DFT results

- CsCl-type CoGa: r2SCAN mass per unit volume 9.17 g/cc, atomization energy per atom 3.97 eV per atom, total DOS at the Fermi energy 0.31 per eV per atom
- rhombohedral ScCrO3 (scandium chromite) (space group R3c, rhombohedral): r²SCAN+U mass per unit volume 4.56 g/cc, energy relative to the most stable decomposition products 34 meV per atom
- tetragonal BaFeO2F (space group P4/mmm, tetragonal): PBE ΔH_f -2.3 eV per atom
- tetragonal LaAgTi2O6 (space group P4/mmm, tetragonal): HSE06 theoretical energy band gap 3.4 eV
- tetragonal ZnB2O4 (zinc metaborate) (space group I-4, tetragonal): PBE mass per unit volume 4.19 g/cc, atomization energy per atom 5.83 eV per atom; vs experiment: ZnB2O4 (phase not stated): density = 4.2 g/cm³ (single crystal)
- hexagonal Y2MnCo3 (space group P63/mmc, hexagonal): r2SCAN magnetization M 1.1 μB per atom
- monoclinic Ho4Ni2InGe4 (space group C2/m, monoclinic): r2SCAN cell volume per atom 19 Å³ per atom; vs experiment: volume = 19.50 Å³/atom (293 K, diffraction)
- cubic Y3Au3Sb4 (space group I-43d, cubic): r²SCAN+rVV10 mass per unit volume 9.31 g/cc, energy relative to the most stable decomposition products -52 meV per atom, atomization energy per atom 4.50 eV per atom; vs experiment: density = 9.35 g/cm³ (directly measured density)
- tetragonal Li4FeO5 (space group I4/m, tetragonal): r²SCAN+U largest atomic magnetic moment 3.01 μB, net magnetization 0.28 T
- CsBaBr2Cl (space group Pnma), no spin: PBE ΔH_f -2.2 eV per atom
- cubic Tl3NbTe4 (space group I-43m, cubic): HSE06 theoretical E_g (direct) 1.82 eV
- hexagonal CsLaO2 (space group P63/mmc, hexagonal): r²SCAN+rVV10 mass per unit volume 6.06 g/cc, energy relative to the most stable decomposition products -83 meV per atom, atomization energy per atom 5.55 eV per atom
- orthorhombic SmTlPb2 (space group Cmcm, orthorhombic): the Hubbard-I limit (on PBEsol, with multiplets scaled to measurement) unoccupied 4f level position (E_F = 0) 0.68 eV, lanthanide valence in the Hubbard-I approximation 3
- Ba3ReO2N3 (space group C2/m): HSE06 theoretical E_g (direct) 3.17 eV
- orthorhombic LaVON2 (space group Cmcm, orthorhombic): PBE cell volume per atom 16 Å³ per atom
- cubic ZrPd2Cd(110) surface (space group Fm-3m, cubic): r2SCAN WF 4.1 eV
- Mg2PN3 (space group Cmc21): r2SCAN mass per unit volume 3.12 g/cc, energy relative to the most stable decomposition products -244 meV per atom, atomization energy per atom 4.65 eV per atom
- triclinic Cu5O2(PO4)2 (space group P-1, triclinic): r2SCAN mass per unit volume 4.63 g/cc, energy relative to the most stable decomposition products 3 meV per atom, atomization energy per atom 4.66 eV per atom
- NiFeO3(OH) (space group Pc): r²SCAN+rVV10 cell volume per atom 8 Å³ per atom
- tetragonal KCoO2 (space group I-42d, tetragonal): PBE magnetization M 0.0 μB per atom
- trigonal CaBi2O6 (space group P-31m, trigonal): PBE ΔH_f -1.3 eV per atom
- V4Cr2C3H3 (space group C2/m), no spin: r2SCAN mass per unit volume 5.98 g/cc, atomization energy per atom 4.93 eV per atom, total DOS at the Fermi energy 0.45 per eV per atom
- tetragonal LaSmSb (space group I4/mmm, tetragonal): r2SCAN (remark: 4f moments left out) magnetization M 0.1 μB per atom
- tetragonal BaMgNH (space group P4/nmm, tetragonal), gap: HSE06: the Bethe-Salpeter equation (on r²SCAN's bands, from HSE06's gap) first bright exciton energy (based on the HSE06 gap) 2.91 eV
- tetragonal LiYO2 (space group I41/amd, tetragonal): r2SCAN ΔH_f -3.1 eV per atom
- orthorhombic Ba2NiSi2 (space group Cmcm, orthorhombic): r2SCAN cell volume per atom 27 Å³ per atom
- trigonal TlSbO3 (space group P-31m, trigonal): HSE06 theoretical E_g (direct) 3.72 eV
- cubic VFeSb (space group F-43m, cubic): r2SCAN bulk elastic modulus 67 GPa
- rhombohedral LuAsO3 (space group R-3, rhombohedral): PBE theoretical E_g (direct) 3.76 eV
- hexagonal Fe3Zn (space group P63/mmc, hexagonal): r2SCAN largest atomic magnetic moment 2.74 μB, net magnetization 1.86 T, abs(P(E_F)) 68 %, ferromagnetic stabilization energy relative to the lowest competing magnetic order 58.7 meV per magnetic atom
- orthorhombic Ra2CdBi2 (space group Ibam, orthorhombic): HSE06 theoretical E_g (direct) 0.60 eV
- cubic MnFe(CN)6 (space group Fm-3m, cubic): r2SCAN mass per unit volume 1.84 g/cc, energy relative to the most stable decomposition products 323 meV per atom, atomization energy per atom 5.67 eV per atom